Benchmark for Ce2NiB10 (Pbam)

Volume: calculated: DFT-r2SCAN 10.02 Å³/atom | experiment: 10.28 Å³/atom (diffraction)